First-principles data

Calculations on LiO₅V₄ (P1̄) with r²SCAN+U yield a site magnetic moment (max.) of 2.00 μ_B, a magnetization of 0.00 T, an absolute spin polarisation at the Fermi level of 0.0 % and an energy of the lowest non-ferromagnetic order relative to the ferromagnetic state of -246 meV per magnetic atom.
Calculations on Fe₆Ge₆Sc (P6/mmm) with r2SCAN yield a site magnetic moment (max.) of 2.52 μ_B, a magnetization of 0.00 T, an absolute spin polarisation at the Fermi level of 0.0 % and an energy of the lowest non-ferromagnetic order relative to the ferromagnetic state of -24 meV per magnetic atom. In the lab, it shows an ordered moment of 1.52 μB (for Fe, 2 K, powder neutron diffraction).
With PBE, we obtain for MgCu2-type Zn₂Zr a site magnetic moment (max.) of 0.54 μ_B, a magnetization of 0.20 T, an absolute spin polarisation at the Fermi level of 42 % and an energy of the lowest non-ferromagnetic order relative to the ferromagnetic state of 30 meV per magnetic atom. Experimentally, it has a saturation magnetisation of 0.04 T.
With r2SCAN, we obtain for Cr2O2(CO3) (C2/c) a site magnetic moment (max.) of 2.29 μ_B, a magnetization of 0.00 T and an energy of the lowest non-ferromagnetic order relative to the ferromagnetic state of -27 meV per magnetic atom.
Calculations on KLaO₆Tc₂ (Pmma) with r2SCAN yield a site magnetic moment (max.) of 1.38 μ_B, a magnetization of 0.00 T and an energy of the lowest non-ferromagnetic order relative to the ferromagnetic state of -384 meV per magnetic atom.
With r2SCAN, we obtain for K2RhO2 (Immm) (remark: the magnetic order is undecided) a site magnetic moment (max.) of 0.56 μ_B, a magnetization of 0.14 T, an absolute spin polarisation at the Fermi level of 100 % and an energy of the lowest non-ferromagnetic order relative to the ferromagnetic state of 1 meV per magnetic atom.
With r²SCAN+U+rVV10, we obtain for Cl₄MoNa₂ (P4/mmm) a site magnetic moment (max.) of 2.57 μ_B and a magnetization of 0.00 T.
Calculations on CaEuO₂ (R3̄m) with r2SCAN (remark: the magnetic order is undecided) yield a site magnetic moment (max.) of 6.64 μ_B, a magnetization of 1.36 T, an absolute spin polarisation at the Fermi level of 97 % and an energy of the lowest non-ferromagnetic order relative to the ferromagnetic state of 1 meV per magnetic atom.
With r2SCAN, we obtain for MnRhSe₃Tl (R3m) a site magnetic moment (max.) of 4.15 μ_B, a magnetization of 0.00 T and an energy of the lowest non-ferromagnetic order relative to the ferromagnetic state of -124 meV per magnetic atom.
Calculations on CuF₆Ti (P1̄) with r2SCAN yield a site magnetic moment (max.) of 0.80 μ_B, a magnetization of 0.00 T and an energy of the lowest non-ferromagnetic order relative to the ferromagnetic state of -2 meV per magnetic atom.
Calculations on Gd2Ge2WSiO12 (P312) with r²SCAN+U (remark: the magnetic order is undecided) yield a site magnetic moment (max.) of 6.83 μ_B, a magnetization of 0.77 T and an energy of the lowest non-ferromagnetic order relative to the ferromagnetic state of 0.0 meV per magnetic atom.
With r²SCAN+U, we obtain for CuFeLaO₅Sr (P4mm) a site magnetic moment (max.) of 3.69 μ_B, a magnetization of 0.00 T and an energy of the lowest non-ferromagnetic order relative to the ferromagnetic state of -124 meV per magnetic atom.
Calculations on MnO₄P (Cmcm) with r2SCAN yield a site magnetic moment (max.) of 3.24 μ_B, a magnetization of 0.72 T, an absolute spin polarisation at the Fermi level of 100 % and an energy of the lowest non-ferromagnetic order relative to the ferromagnetic state of 5 meV per magnetic atom.
With r²SCAN+rVV10, we obtain for RbRu3O6 (Cmcm) a site magnetic moment (max.) of 1.07 μ_B, a magnetization of 0.38 T, an absolute spin polarisation at the Fermi level of 100 % and an energy of the lowest non-ferromagnetic order relative to the ferromagnetic state of 0.0 meV per magnetic atom.
Calculations on MoOBr3 (P42nm) with r²SCAN+rVV10 yield a site magnetic moment (max.) of 0.38 μ_B, a magnetization of 0.00 T and an energy of the lowest non-ferromagnetic order relative to the ferromagnetic state of -3 meV per magnetic atom.
Calculations on F₅Mn₂ (C2/m) with r²SCAN+U yield a site magnetic moment (max.) of 4.13 μ_B, a magnetization of 0.00 T and an energy of the lowest non-ferromagnetic order relative to the ferromagnetic state of -3.2 meV per magnetic atom.